DFT results

willemite-II Si₃N₄ by DFT (PBEsol) (remark: without LO-TO splitting) → highest zone-center phonon 921 cm⁻¹; vs expt.: Si3N4 (beta, P63/m): highest zone-centre phonon = 1045 cm⁻¹ (ceramic, 300 K, micro-Raman)
Ga₄Al₂P₃Sb₃ (P4̄m2), +1.2% uniaxial strain along [110] by PW91 (remark: doubtful: the gap is so narrow that the bands may be inverted) → electron effective mass 0.05 electron masses
CsBeNiF₆ (Imma) by PBE+U → largest spin moment on one atom 2.300 μB
MgZn₂O₃ (Cm), +1.5% biaxial strain in the (001) plane by DFT (PBE) → calculated smallest direct gap 1.758 eV; vs expt.: MgZn2O3 (alloy, P63mc): band gap = 3.99 eV (film, optical transmission)
Ge₅Si₉ (R3m), +1% biaxial strain in the (10-10) plane, other dimensions held by DFT (PBEsol) → energy relative to the unstrained cell 2.591 meV/atom, mean in-plane stress, positive in tension 1.982 GPa
InGaO₃ (R32) by HSE06@PBE (remark: doubtful: the step to a band edge, which was taken from another method's bands, may not hold here) → calculated band gap 2.97 eV; vs expt.: InGaO3 (β-Ga2O3 type, C2/m): band gap = 3.3 eV (approximate)
TaNb₃Sb₄ (Pmm2) by DFT (PBE) → lowest optical phonon at the zone centre (negative if imaginary) 52.37 cm⁻¹
InGa₂P₃ (Cm), +1.5% uniaxial strain along [100] by HSE06@PBE → calculated smallest direct gap 1.914 eV
RuSe₂ (Pnnm) by DFT (PBE) → volume 18.7 Å³ per atom; vs expt.: RuSe2 (Pa-3): volume = 17.41 Å³/atom (diffraction)
SnSSe, ultrathin sheet, on the lattice of WSSe by DFT (PBE) (remark: doubtful) → work function 5.43 eV
B₂NP (Cm), +2.4% uniaxial strain along [001] by PBE+D3(BJ) → longest distance from N to its first shell of neighbours 1.555 Å, mean transverse strain -0.577 %
HfZrN2 (P3m1) by DFT (PBE) → density of states within about 0.4 eV of the Fermi level 0.310 states/eV per atom
SiO₂ (I4₁/amd) by DFT (PBEsol) (remark: doubtful: it includes the strain energy of another functional's geometry) → energy relative to the I-42d structure 131.8 meV/atom
Pb₂ZrTiO₆ (Cm) by DFT (PBEsol) → transverse speed of sound in a polycrystal 2.002 km/s, elastic Debye temperature 281.8 K
Pt₂Ni₂GeSi₃ (P4mm), +2% biaxial strain in the (001) plane, other dimensions held by PET-OMat-S (machine-learned potential) → energy relative to the unstrained cell 9.817 meV/atom, mean in-plane stress, positive in tension 5.420 GPa
TiMoN₂ (P6̄m2), -1% biaxial strain in the (10-10) plane by DFT (PBEsol) → calculated band gap 0.00 eV